{"formula": "gadolinium yttrium nitride (GdYN2)", "sg": "P4/mmm, #123", "xc": "PET-OMat-S (machine-learned potential)", "elastic constant C44 [GPa]": 109.8}
{"formula": "intermetallic RbAu", "sg": "Pm-3m, #221", "case": "neutral V_{Au}, 32-atom cell, Rb-rich growth conditions", "xc": "DFT-PBEsol", "E_f [eV]": -0.40}
{"formula": "Zn5SeTe4", "sg": "I-4", "xc": "DFT-PBEsol", "lattice constant a [Å]": 9.457, "cell length c [Å]": 5.982, "ρ [g cm⁻³]": 5.688, "mean NN distance [Å]": 2.538, "minimum nearest-neighbour distance [Å]": 2.459}
{"formula": "Al4MgZnO8", "sg": "F-43m", "xc": "DFT-PBE", "average ε∞": 3.263, "long-wavelength refractive index n∞ averaged over polarisation directions": 1.806, "linear birefringence (e-ray index minus o-ray index)": 0.000}
{"formula": "Sc2PCl3", "sg": "P4/mmm", "xc": "DFT-PBE", "lattice constant a [Å]": 5.229, "cell length c [Å]": 5.001}
{"formula": "In3GaSe2S2", "sg": "P3m1", "case": "Te substituting for Se (site 1 of 2), 1 in 8", "xc": "PET-MAD-S 1.6+D3(BJ) (machine-learned potential)", "substitution energy [eV]": 0.69}
{"formula": "Cd2SeTe", "sg": "R3m", "xc": "optB88-vdW", "remark": "doubtful: the gap is so narrow that the bands may be crossed or inverted", "theoretical band-gap energy [eV]": 0.12}
{"formula": "Sr2BaSi6N2O12", "sg": "P-3, #147", "xc": "r2SCAN+rVV10", "remark": "doubtful: it includes the strain energy of another functional's geometry", "E_form [eV atom⁻¹]": -2.99}
{"formula": "γ-brass Cd8Au5", "case": "Ga_{Au} (13-fold site), 1/10 substitution", "xc": "DFT-PBE", "remark": "doubtful", "substitution energy [eV]": 0.41}
{"formula": "tin lead oxide (SnPbO2)", "sg": "P4/nmm, #129", "case": "nanosheet, 1L", "xc": "HSE06@PBE", "theoretical band-gap energy [eV]": 3.43}
{"formula": "niobium tungsten carbide (NbWC)", "sg": "P4/nmm, #129", "case": "Zr_{Nb}, 1/8 substitution", "xc": "DFT-r2SCAN", "substitution energy [eV]": -0.92}
{"formula": "tantalum vanadium oxide (TaVO5)", "sg": "Pmn21, #31", "case": "(100) face, 7.5 Å thick film", "xc": "DFT-r2SCAN", "specific surface energy [J/m2]": 0.52}
{"formula": "3R-MoSe2", "case": "nanosheet, 3-layer-thick film", "xc": "DFT-r2SCAN", "theoretical band-gap energy [eV]": 1.04, "experiment": "MoSe2 (3-layer polytype, R3m): optical gap 1.51 eV (nanostructure, 2 layers, photoluminescence)"}
{"formula": "tin oxide (SnO)", "sg": "Pmn21, #31", "case": "nanosheet, 2-layer-thick film", "xc": "r2SCAN+rVV10", "mean NN distance [Å]": 2.115, "average interlayer spacing [Å]": 5.793}
{"formula": "tungsten molybdenum silicide (W2MoSi6)", "sg": "C222, #21", "case": "(001) face, 19.8 Å thick film", "xc": "DFT-PBEsol", "work function Φ [eV]": 4.28}
{"formula": "intermetallic LaIn3", "sg": "Pm-3m, #221", "case": "(111) face, 8.3 Å thick film", "xc": "DFT-PBE", "mean density of states in a window of roughly ±0.2 eV centred on EF [states/eV per atom]": 0.965}
{"formula": "CaAl2Si2-type Cd2BaAs2", "xc": "DFT-PBE", "cell volume per atom [A^3/atom]": 28.3}
{"formula": "InSbSTe2", "sg": "R3m", "xc": "PET-OMat-S+D3(BJ) (machine-learned potential)", "cell volume per atom [A^3/atom]": 28.3}
{"formula": "GeSiC2", "sg": "R3m, #160", "case": "Ga_{Si}, 1/7 substitution", "xc": "SCAN", "remark": "doubtful: it includes the strain energy of another functional's geometry", "substitution energy [eV]": 0.79}
{"formula": "CdZn2Mg3S3Se3", "sg": "Cm, #8", "xc": "DFT-PBE", "CBM effective mass [m₀]": 0.17}
{"formula": "Al2Zr4CN", "sg": "P-3m1, #164", "case": "O_{C}, 1/4 substitution", "xc": "MACE-MPA-0 (machine-learned potential)", "substitution energy [eV]": -3.17}
{"formula": "layered TiLiO2", "sg": "R-3m, #166", "xc": "MACE-MPA-0 (machine-learned potential)", "cell volume per atom [A^3/atom]": 9.4}
{"formula": "magnesium cadmium oxide (MgCd3O4)", "sg": "Pm-3m, #221", "xc": "DFT-r2SCAN", "E_form [eV atom⁻¹]": -1.60}
{"formula": "SnGeO4", "sg": "I41md, #109", "case": "(110) face, 9.4 Å thick film", "xc": "DFT-HSE06", "theoretical minimum vertical band gap [eV]": 3.167}
{"formula": "stannite CdCu2GeSe4", "xc": "DFT-HSE06", "theoretical minimum vertical band gap [eV]": 0.835, "experiment": "band gap 1.2 eV (α, stannite type)"}
{"formula": "In2PAs", "sg": "Cm, #8", "xc": "DFT-PBEsol", "E_form [eV atom⁻¹]": -0.19}
{"formula": "indium gallium aluminum arsenide (In2Ga2AlAs5)", "sg": "Cm, #8", "case": "Pb_{In} (site 1 of 2), 1/6 substitution", "xc": "PET-MAD-S 1.6 (machine-learned potential)", "substitution energy [eV]": 1.26}
{"formula": "K4CuAlF8", "sg": "C2/m", "xc": "SevenNet-l3i5 (machine-learned potential)", "K0 [GPa]": 32}
{"formula": "CsBrF4", "sg": "Immm, #71", "case": "neutral V_{Cs}, simulation box of 24 atoms", "xc": "DFT (LDA)", "theoretical maximum bandgap in the neighbourhood of the Fermi energy [eV]": 3.297, "theoretical gap between the highest occupied and lowest unoccupied levels [eV]": 0.000}
{"formula": "rhombohedral BiI3", "xc": "PBE+D3(BJ)", "average ε∞": 6.812, "long-wavelength refractive index n∞ averaged over polarisation directions": 2.610, "linear birefringence (e-ray index minus o-ray index)": -0.256, "experiment": "electronic permittivity 7.1 (in the basal plane), refractive index 3.13 (single crystal, at 1000 nm), size of the birefringence 0.22 (single crystal, at 1200 nm, 295 K, uniaxial negative)"}
{"formula": "MgTe", "sg": "Fm-3m", "case": "(001) surface, 14.9 Å film", "xc": "TPSS", "remark": "doubtful: it includes the strain energy of another functional's geometry", "specific surface energy [J/m2]": 0.27}
{"formula": "BiSbTe3", "sg": "P2/m, #10", "case": "nanosheet, 1L", "xc": "PBE+D3(BJ)", "remark": "doubtful", "energy of cleavage [J/m2]": 0.41}